CuS₂Sc (Pmn2₁, no. 31), in the CuGaS₂ lattice by DFT-PBE → theoretical lowest direct bandgap 0.951 eV [expt.: unstrained CuS2Sc (P3m1): smallest direct gap 2.3 eV (optical absorption)]